First-principles data

[r2SCAN+rVV10] Cr₂Ga₂SeS₅ (space group No. 8), FM ordering: calculated band-gap energy = 1.2 eV
[r²SCAN] UNiCu4 (space group F-43m): polycrystalline Poisson's ratio ν (Hill average) = 0.321, longitudinal wave velocity of the polycrystalline aggregate = 4.743 km/s, polycrystalline shear wave velocity = 2.437 km/s, θD from elastic constants = 341.0 K
[r2SCAN+D3(BJ)] C₁₄H₁₀N₄O₄ (space group No. 2), under uniaxial strain of -0.8% in the [100] direction: calculated band-gap energy = 2.8 eV
[r²SCAN] Co3Sn2 (space group P4/mmm), on the lattice of Co3Ga2 (remark: doubtful): mean density of states in a window of roughly ±0.2 eV centred on EF = 0.620 states/eV per atom, spin polarisation of the electronic states near the Fermi level = -46.50 %
[rev-vdW-DF2] GeOTe (space group No. 11): mean density of states in a window of roughly ±0.2 eV centred on EF = 0.325 states/eV per atom
[SevenNet-l3i5 (machine-learned potential)] Na2Ga2GeSn (space group P-6m2): heat of formation = -0.1 eV atom⁻¹
[rVV10] C₉H₃F₂NO₂S (space group No. 15): K0 = 13 GPa
[SevenNet-0 (machine-learned potential)] ZrCo₆P₄ (space group No. 187): average volume per atom = 11 A^3/atom
[LDA+SOC] Ag3GeS4 (space group Pmn21): mean density of states in a window of roughly ±0.4 eV centred on EF = 0.589 states/eV per atom
[r2SCAN-L] Pb₂SnNb₃O₉ (space group No. 65), sheared by +1.12% between the [100] and [001] axes: mean density of states in a window of roughly ±0.4 eV centred on EF = 0.380 states/eV per atom
[GGA-PBEsol] NbV2Sb (space group Cmcm): mean density of states in a window of roughly ±0.2 eV centred on EF = 0.823 states/eV per atom
[PET-OMat-S (machine-learned potential)] BaAgGa₃ (space group No. 107): heat of formation = -0.4 eV atom⁻¹
[GGA-PBEsol] Cd₃S₂Se (space group No. 160): mh* (harmonic average over directions) = 0.249 m0
[HSE] ordered Hf₀.₅Ti₀.₅Au (space group No. 12): magnetic moment = 0.4 μB/atom
[GGA-PBEsol] ferberite (iron tungstate), biaxially strained by +2.25% in the (001) plane: average volume per atom = 11 A^3/atom [experimental value: unstrained FeWO4 (P2/c): volume = 11.26 Å³/atom (diffraction)]
[HSE06+D3] body-centered cubic sulfur hexafluoride, P = 4 GPa: calculated smallest direct gap = 9.446 eV
[r²SCAN] UCoGa (space group No. 189), biaxially strained by +0.8% in the (0001) plane (remark: doubtful): average volume per atom = 17 A^3/atom
[GGA-PBEsol] NaCuS (space group No. 63): conduction-band effective mass = 0.09 m0
[r2SCAN-L] barium vanadium sulfide (BaVS₃) (space group No. 221): mean density of states in a window of roughly ±0.2 eV centred on EF = 0.713 states/eV per atom, spin polarisation of the electronic states near the Fermi level = 79.84 %, largest on-site spin moment = 1.048 Bohr magnetons
[HSE] Ba4CuAuSi6 (space group Fmm2): average volume per atom = 26 A^3/atom
[PET-OMat-S (machine-learned potential)] CaPdPb₄ (space group No. 63): lowest Γ-point phonon frequency excluding acoustic modes (imaginary reported as negative) = 19.37 cm-1
[HSE] kyanite (Al2SiO5) (space group P-1), +1.5% uniaxial strain along [010]: longest Al–neighbour distance in the first coordination sphere = 2.010 Å, avg. transverse strain εT = -0.289 %
[PET-OMat-S (machine-learned potential)] SrRhAg₂F₈ (space group No. 119): average volume per atom = 14 A^3/atom
[r2SCAN+D3(BJ)] C5H6N4O (space group P21) (remark: doubtful): mh* (harmonic average over directions) = 7.537 m0